{"formula": "3C-SiC", "sg": "F-43m", "case": "-2% biaxial strain in the (001) plane", "xc": "GGA-PBE", "E_strain [meV per atom]": 11.65, "average in-plane stress (tensile positive) [GPa]": -9.131}
{"formula": "rutile-type SiO2", "xc": "HSEsol", "computed energy gap [eV]": 7.2, "observed": "optical gap = 8.75 eV (single crystal, 290 K, optical absorption threshold)"}
{"formula": "HfReSi", "sg": "P-62m", "xc": "revTPSS", "DOS near EF (about ±0.2 eV) [states/eV per atom]": 0.263}
{"formula": "CuMnO2", "sg": "C2/m", "case": "+1.5% uniaxial strain along [010]", "xc": "GGA-PBEsol", "remark": "doubtful", "avg. transverse strain εT [%]": -0.483}
{"formula": "GaAl3As4", "sg": "Cc", "xc": "GGA-PBEsol", "orientationally averaged effective hole mass (harmonic average) [mₑ]": 0.190}
{"formula": "Mg2AsBr", "sg": "R3m", "case": "at 8 GPa", "xc": "r²SCAN", "lowest optical phonon frequency at Γ (imaginary shown as negative) [cm⁻¹]": 59.41}
{"formula": "Pb5SeTe4", "sg": "R-3m", "case": "-4.5% axial strain in the [11-20] direction", "xc": "GGA-PBEsol", "lattice parameter c [Å]": 56.27, "mass density [g/cc]": 8.480, "average nearest-neighbor distance [Å]": 3.147, "minimum first-shell coordination distance d_min of Pb [Å]": 3.047, "first-shell Pb bond distance (max.) [Å]": 3.214, "avg. transverse strain εT [%]": 1.492}
{"formula": "SrTi2HfO6", "sg": "R32", "case": "at p = 6 GPa", "xc": "r²SCAN", "DOS near EF (about ±0.2 eV) [states/eV per atom]": 0.297, "electron spin polarization in an energy window around EF [%]": 75.51, "maximum site-projected spin moment [μ_B]": 0.553}
{"formula": "Sn5GeSi10", "sg": "P2", "case": "+1% biaxial strain in the (100) plane", "xc": "GGA-PBEsol", "average volume per atom [Å³ per atom]": 25}
{"formula": "CdHgZnTe3", "sg": "Imm2", "xc": "SevenNet-l3i5 (machine-learned potential)", "incompressibility [GPa]": 37}
{"formula": "TaOS", "sg": "Pmn2_1", "xc": "vdW-DF", "remark": "doubtful: it includes the strain energy of another functional's geometry", "E_f [eV/atom]": -1.8}
{"formula": "Mo2SeTe3", "sg": "Pm", "case": "+2% biaxial strain in the (001) plane", "xc": "LDA", "average volume per atom [Å³ per atom]": 24}
{"formula": "MgGeO3", "sg": "P4mm", "xc": "PBE+D3(BJ)", "E_f [eV/atom]": -1.9, "observed": "MgGeO3 (phase not stated): formation enthalpy = -1208.3 kJ/mol (298 K)"}
{"formula": "GaAlO3", "sg": "I4/mcm", "xc": "GGA-PBEsol", "computed energy gap [eV]": 0.5, "observed": "GaAlO3 (alloy, R-3c): band gap = 6.45 eV (film, XPS energy-loss onset)"}
{"formula": "HfMoPb2S4", "sg": "P-6m2", "case": "+1.5% axial strain in the [1-100] direction", "xc": "rev-vdW-DF2", "average volume per atom [Å³ per atom]": 23}
{"formula": "L10 TiGa", "sg": "P4/mmm", "case": "[001] axis strained by +2.4%, remaining dimensions unchanged", "xc": "r²SCAN", "lowest optical phonon frequency at Γ (imaginary shown as negative) [cm⁻¹]": 189.9}